Computed values

| formula | space group | case | theory | remark | result | observed |
|---|---|---|---|---|---|---|
| Mo2SSe3 | Pmn21 | - | rev-vdW-DF2 | doubtful | electron effective mass 0.57 m_0 | - |
| spinel In2MnO4 | - | +1.5% equibiaxial strain in (001) | DFT-r2SCAN | - | computed band gap 0.9 eV | - |
| trigonal Cs3Sb2Br9 | #164 | +2% strain applied along the [1-100] axis | DFT-HSE06 | - | computed band gap 2.6 eV | unstrained Cs3Sb2Br9 (trigonal, P-3m1): band gap 2.36 eV |
| Ag3AsS3 | R3c | -3.6% biaxial strain in the (0001) plane | DFT-r2SCAN | doubtful | electron effective mass 0.41 m_0 | - |
| Al2PtTa | #26 | +1% strain applied along the [001] axis | DFT-PBEsol | - | lattice parameter a 4.517 Å; lattice parameter b 5.647 Å; cell length c 4.910 Å; density 11.40 g/cm3; average distance from each atom to its closest neighbor 2.717 Å; shortest Ta–neighbor distance in the first coordination shell 2.746 Å | - |
| IrCo3GeSi3 | Pm | on the lattice of IrPt3GeSi3 | DFT-PBEsol | - | computed band gap 0.0 eV | - |
| Al3In | Pm-3m | +1.5% biaxial strain in the (111) plane | DFT-PBE | - | V/N 19 Å^3/atom | - |
| NiRh2Ru | #156 | in the unit cell of RuCo2Ni | DFT-PBEsol | - | near-Fermi-level density of states (DOS, window half-width ≈ 0.2 eV) 1.167 states/eV per atom; mean carrier speed at the Fermi energy 3.687 10⁵ m/s; unscreened plasma energy averaged over polarisation directions 7.243 eV; unscreened plasma energy in the basal plane 7.534 eV; Drude plasma frequency for light polarized along c 6.624 eV; direction-averaged ρλ 4.701 10⁻¹⁶ Ω m² | - |
| Cd2HgZnS4 | P3m1 | P3m1 order with 30% unlike pairs | Stillinger-Weber (force field) | - | shear modulus (VRH average) 35.33 GPa; VRH-averaged elastic modulus E 91.22 GPa; elastic stiffness coefficient c11 124.5 GPa; elastic stiffness coefficient c12 48.61 GPa; elastic stiffness coefficient c13 45.36 GPa; elastic stiffness coefficient c33 127.5 GPa | - |
| InScO3 | #161 | - | TPSS | - | electron effective mass 0.38 m_0 | - |
| ordered Hf0.5Zr0.5O2 | #65 | P = 8 GPa | DFT-PBEsol | - | V/N 12 Å^3/atom | - |
| GaB3N2P2 | #25 | P = 8 GPa | DFT (LDA) | doubtful | direction-averaged hole mass m_h (harmonic mean) 0.265 m_0 | - |
| ordered Ga0.6Al0.4Sb | #160 | +1.5% strain applied along the [1-100] axis | DFT (LDA) | - | strain energy 1.741 meV atom⁻¹; tension-positive uniaxial stress 1.320 GPa | - |
| Ni2ThGe2 | #139 | +1.5% equibiaxial strain in (001) | DFT-r2SCAN | - | lattice parameter a 4.226 Å; cell length c 9.533 Å; density 9.650 g/cm3; average distance from each atom to its closest neighbor 2.543 Å; shortest Th–neighbor distance in the first coordination shell 3.185 Å; longest center-to-vertex distance in the Th coordination polyhedron 3.484 Å | unstrained Ni2ThGe2 (I4/mmm): a = 4.161, c = 9.677 Å (X-ray powder diffraction) |
| Ru5CoLu2B4 | #65 | +2% equibiaxial strain in (010), other strain components zero | DFT-PBEsol | - | near-Fermi-level density of states (DOS, window half-width ≈ 0.4 eV) 0.685 states/eV per atom; strain energy 16.02 meV atom⁻¹; ⟨σ_∥⟩ (tension positive) 10.05 GPa | - |
| MgGeN2 | #160 | - | DFT-PBEsol | without LO-TO splitting | highest phonon wavenumber at q = 0 (without LO–TO splitting) 820 cm⁻¹ | - |
| CaF2 | #225 | +0.5% equibiaxial strain in (111) | HSE06@PBE | - | computed direct gap E_g,dir 10.11 eV | unstrained CaF2 (fluorite, Fm-3m): smallest direct gap 11.7 eV (single crystal, Γ15-Γ1 interband transition, above exciton peak, reflection spectra) |
| Zn2MgO3 | #36 | [010]–[100] shear strain: +1.5% | DFT (LDA) | - | average distance from each atom to its closest neighbor 1.946 Å; shortest O–neighbor distance in the first coordination shell 1.944 Å; longest center-to-vertex distance in the O coordination polyhedron 1.959 Å | - |
| PbMgS2 | #123 | - | DFT (LDA) | - | E_form -1.0 eV atom⁻¹ | - |
| TaFePb2O6 | #225 | +3% strain applied along the [111] axis | DFT-r2SCAN | not the ground state | lattice parameter a 8.038 Å; density 9.565 g/cm3; average distance from each atom to its closest neighbor 2.157 Å; shortest Ta–neighbor distance in the first coordination shell 1.990 Å; longest center-to-vertex distance in the Ta coordination polyhedron 1.990 Å; mean strain normal to the load axis -0.831 % | - |
| hcp Zn | - | - | PET-OMat-S (machine-learned potential) | - | V/N 15 Å^3/atom | volume 15.21 Å³/atom (diffraction) |
| Ti2SiGe3 | Pc | - | DFT-r2SCAN | - | density 6.156 g/cm3; average distance from each atom to its closest neighbor 2.580 Å; lattice parameter a 6.089 Å; lattice parameter b 4.976 Å; cell length c 6.085 Å; β angle of the conventional unit cell 91.15 degrees | - |
| ZnCaO2 | #156 | -1% equibiaxial strain in (0001) | DFT-PBEsol | - | lattice parameter a 3.193 Å; cell length c 15.44 Å; density 5.021 g/cm3; average distance from each atom to its closest neighbor 2.228 Å; shortest O–neighbor distance in the first coordination shell 2.184 Å; longest center-to-vertex distance in the O coordination polyhedron 2.330 Å | - |
| WTa2ZrN4 | #65 | P = 3 GPa | DFT-PBE | - | lattice parameter a 6.224 Å; lattice parameter b 8.849 Å; cell length c 3.148 Å; density 13.27 g/cm3; average distance from each atom to its closest neighbor 2.196 Å; mean distance d_avg of the 6 nearest atoms from the W site 2.180 Å | - |